Calculated properties

| compound | space group | case | theory | result | measured |
|---|---|---|---|---|---|
| C6H4BrNO2 | #2 | P = 1.5 GPa | rVV10 | mean atomic volume 10.4 Å³ per atom | C6H4BrNO2 (P-1) at ambient pressure: volume = 11.70 Å³/atom (100 K, diffraction) |
| In3Al2B3P8 | #16 | under biaxial strain of -1% in the (010) plane | MS-B86bl | hole effective mass (harmonic mean over directions) 0.268 mₑ; strain energy 1.979 meV atom⁻¹; mean in-plane normal stress in the tension-positive convention -1.704 GPa | - |